Computed values

YLuAl2O6 (P-3m1), -0.8% biaxial strain in the (10-10) plane
functional: HSE06@PBE
calculated band gap: 5.34 eV

NaLiBi2O6 (Cmmm)
functional: MACE-MPA-0 (machine-learned potential)
lowest optical phonon at the zone centre (negative if imaginary): -198.1 cm⁻¹

KBiHf2O6 (Amm2)
functional: DFT (PBE)
volume: 14.2 Å³/atom

B2 NiGa (Pm-3m), on the lattice of NiAl
functional: PET-OMat-S (machine-learned potential)
shear modulus (Hill average): 49.08 GPa
Young's modulus (Hill average): 134.3 GPa
elastic constant C11: 195.9 GPa
elastic constant C12: 157.4 GPa
elastic constant C44: 89.98 GPa
Poisson's ratio (Hill average): 0.368

MnFe2CoB2 (Cm), +1.6% biaxial strain in the (001) plane
functional: DFT (r2SCAN)
density of states within about 0.2 eV of the Fermi level: 0.478 states/eV per atom
spin polarisation near the Fermi level: -52.28 %
largest spin moment on one atom: 2.833 μB

Sc4YN5 (R-3m)
functional: SevenNet-l3i5+D3(BJ) (machine-learned potential)
volume: 11.8 Å³/atom

α-quartz SiO2 (P3221)
functional: PBEsol+D3
calculated band gap: 5.93 eV
measured: band gap 8.9 eV (α-quartz)

Mn3NiCu2Al6 (P2/m), at 4.5 GPa
functional: LAK
density of states within about 0.4 eV of the Fermi level: 0.346 states/eV per atom
spin polarisation near the Fermi level: -19.00 %
largest spin moment on one atom: 3.280 μB

CuGaO2 (I4mm), at 8 GPa
functional: PBE+D3(BJ)
volume: 11.5 Å³/atom
measured: CuGaO2 (R-3m) at ambient pressure: volume 11.32 Å³/atom (diffraction)

Pt2HgS3 (P-3m1), on the lattice of Pt2HgSe3
functional: DFT (r2SCAN)
mean distance to the nearest neighbour: 2.476 Å
mean distance from the S site to its 3 nearest neighbours: 2.414 Å

CdZnO2 (R3m), -1% biaxial strain in the (0001) plane
functional: PBEsol0
calculated band gap: 1.92 eV

half-Heusler TiPtGe
functional: DFT (PBE)
remark: without LO-TO splitting
highest zone-center phonon frequency: 237 cm-1

Sn3SSe5, sheet
functional: LAK
hole mass (harmonic mean over directions): 0.436 m_e

InGa4As5 (R3m)
functional: MACE-MPA-0 (machine-learned potential)
lowest optical phonon at the zone centre (negative if imaginary): 35.49 cm⁻¹

WMoTe4 (P-6m2), at 4 GPa
functional: rev-vdW-DF2
lattice constant a: 3.488 Å
lattice constant c: 13.51 Å
density: 9.222 g/cm³
mean distance to the nearest neighbour: 2.721 Å
shortest distance from Mo to its first shell of neighbours: 2.717 Å
longest distance from Mo to its first shell of neighbours: 2.717 Å

In2GaAlAs4 (Pm)
functional: PET-OMAD-S (machine-learned potential)
volume: 25.4 Å³/atom

alpha-V2O5 (Pmmn), at 2 GPa
functional: PBE+D3(BJ)
remark: without LO-TO splitting
highest zone-center phonon frequency: 1023 cm-1
measured: V2O5 (Pmmn) at ambient pressure: highest zone-centre phonon 992 cm⁻¹ (Raman spectroscopy)

Sr2HfZrO6 (C2/m)
functional: MS2
mean electron effective mass: 0.60 m_e

Sr2MoO4 (I4/mmm), on the lattice of Sr2MnO4
functional: PBE+U
density of states within about 0.4 eV of the Fermi level: 0.286 states/eV per atom

Al5P4As (Imm2), -3% uniaxial strain along [100]
functional: DFT (r2SCAN)
volume: 20.7 Å³/atom

Ba2YNbO6 (Fm-3m), -0.75% biaxial strain in the (110) plane
functional: HSE06@PBE
calculated smallest direct gap: 4.809 eV
measured: unstrained Ba2YNbO6 (Fm-3m): band gap 3.8 eV (powder, diffuse reflectance)

gamma-TiCu (P4/nmm)
functional: DFT (PBEsol)
volume: 13.8 Å³/atom
measured: volume 14.22 Å³/atom (diffraction)

fluorite-type CoSi2, +3% biaxial strain in the (001) plane, other dimensions held
functional: SevenNet-0 (machine-learned potential)
energy relative to the unstrained cell: 20.89 meV/atom
mean in-plane stress, positive in tension: 8.418 GPa

Zr3S2Se2Te2 (C2/m)
functional: DFT-LDA
remark: doubtful
density of states within about 0.2 eV of the Fermi level: 0.213 states/eV per atom